DFT results

We ran DFT-r2SCAN on Ag5Li4 (I4/mmm) and found that its volume is 18 Å³ per atom.

When Fe2NiB2 (P4/mbm) is calculated with DFT-PBEsol, the magnetic moment is 0.6 μB per atom.

We ran DFT-PBEsol on rhombohedral Ta5W2 (R-3m) and found that its volume is 17 Å³ per atom.

We ran DFT-r2SCAN on rhombohedral VGaO3 (R3c) and found that its volume is 10 Å³ per atom.

As measured, Cu2GeS3 (Cc) at ambient pressure has a band gap of 1.59 eV (exciton photoluminescence). When orthorhombic Cu2GeS3 (Imm2) (pressurized to 5 GPa) is calculated with DFT-PBEsol, the calculated band gap is 0.0 eV.

When rhombohedral YInS2 (R-3m) is calculated with PET-MAD-S 1.6 (machine-learned potential), the bulk modulus is 50 GPa.

We ran LAK on CrRh3 (Pm-3m) (+3.6% uniaxial strain along [111], other dimensions held) and found that its calculated band gap is 0.0 eV.

When monoclinic C7H5P (Pc) (uniaxial strain ∥ [010]: +0.5%) is calculated with HSE06+D3 (remark: doubtful: the cell may not be fully relaxed), the electron effective mass is 2.21 electron masses.

When monoclinic Ti6C3N (C2) is calculated with DFT-PBEsol, the volume is 12 Å³ per atom.

When tetragonal MgTiRh4Zn2 (I-4m2) is calculated with DFT-PBEsol, the longitudinal speed of sound in a polycrystal is 5.655 km/s, the transverse speed of sound in a polycrystal is 2.984 km/s and the elastic Debye temperature is 415.4 K.

We ran AM05 on monoclinic SrCa5Te6 (C2/m) (remark: doubtful: it includes the strain energy of another functional's geometry) and found that its formation energy is -1.7 eV per atom.

We ran DFT-PBEsol on tetragonal SrCrO2 (P4/mmm) (remark: not the ground state) and found that its magnetic moment is 0.7 μB per atom.

When monoclinic NbZrW2C4 (P2/m) (same cell size and shape as HfZrW2C4) is calculated with DFT-r2SCAN, the bulk modulus is 296 GPa.

We ran DFT-PBEsol on zinc-blende AlN (pressurized to 9 GPa) (remark: doubtful) and found that its hole mass (harmonic mean over directions) is 0.674 m_e.

In the lab, La4Ni3O8 (I4/mmm) at ambient pressure shows a volume of 13.72 Å³/atom (diffraction). When tetragonal La4Ni3O8 (I4/mmm) (pressurized to 8 GPa) is calculated with DFT-PBEsol, the volume is 13 Å³ per atom.

We ran rev-vdW-DF2 on trigonal HfPtSe2Te2 (P3m1) (same cell size and shape as TiPtSe2Te2) and found that its density of states within about 0.2 eV of the Fermi level is 0.219 states/eV per atom.

When orthorhombic In3Ga3PSb5 (Pmm2) (-3.6% biaxial strain in (001), no Poisson relaxation) is calculated with DFT-HSE06, the calculated band gap is 0.0 eV.

When tetragonal NbMn4Mo5 (P4/mmm) is calculated with DFT-PBEsol, the transverse speed of sound in a polycrystal is 2.618 km/s and the elastic Debye temperature is 366.7 K.

We ran DFT-PBEsol on ZnIn5 (Cmmm) and found that its volume is 24 Å³ per atom.

We ran DFT-PBEsol on monoclinic Sr2Ca4SeTe5 (C2/m) (uniaxial strain ∥ [010]: +1%) and found that its volume is 32 Å³ per atom.

We ran DFT-r2SCAN on orthorhombic Sn3SiO (Cmcm) and found that its density is 6.477 g/cm³, its mean distance to the nearest neighbour is 2.545 Å, its lattice constant a is 3.874 Å, its lattice constant b is 11.77 Å, its lattice constant c is 9.003 Å and its mean distance from the Sn site to its 2 nearest neighbours is 2.547 Å.

We ran TASK on tetragonal Mn2STe (I-42d) (remark: not the ground state) and found that its largest spin moment on one atom is 4.572 μB.

When triclinic C6H5IN2 (P-1) is calculated with rVV10, the bulk modulus is 9 GPa.

We ran N12 on monoclinic Co6CuAu (P2/m) and found that its volume is 12 Å³ per atom.

When triclinic C50H48N6Se2 (P-1) is calculated with rVV10, the density is 1.421 g/cm³, the mean distance to the nearest neighbour is 1.157 Å, the lattice constant a is 9.447 Å, the lattice constant b is 10.69 Å, the lattice constant c is 11.40 Å and the mean distance from the Se site to its first shell of neighbours is 1.835 Å.

We ran vdW-DF-cx on V2Ir3Zn (P4/mmm) (remark: doubtful: it includes the strain energy of another functional's geometry) and found that its formation energy is -0.5 eV per atom.

When tetragonal CdHfRh4Zn2 (P4/mmm) is calculated with PET-MAD-S 1.6 (machine-learned potential), the elastic constant C44 is 92.72 GPa, the Poisson's ratio (Hill average) is 0.298, the longitudinal speed of sound in a polycrystal is 4.942 km/s, the transverse speed of sound in a polycrystal is 2.652 km/s and the elastic Debye temperature is 358.8 K.

We ran DFT-HSE06 on cubic Y3SiC (Pm-3m) and found that its volume is 22 Å³ per atom.

We ran DFT-r2SCAN on Co2WSi3 (P-4m2) (-0.8% biaxial strain in the (001) plane) and found that its volume is 13 Å³ per atom.

We ran DFT-r2SCAN on rhombohedral Pb2Mg2S3Se (R3m) and found that its electron effective mass is 0.31 electron masses.

We ran SevenNet-0 (machine-learned potential) on tetragonal BaCu2O2 (I4_1/amd) (uniaxial strain ∥ [100]: -1%) and found that its energy relative to the unstrained cell is 0.397 meV/atom and its uniaxial stress, positive in tension is -0.758 GPa.

We ran DFT-r2SCAN on monoclinic LiScTaCoCu2Al3 (Pm) ((001) biaxial strain, ε = -0.8%) and found that its volume is 15 Å³ per atom.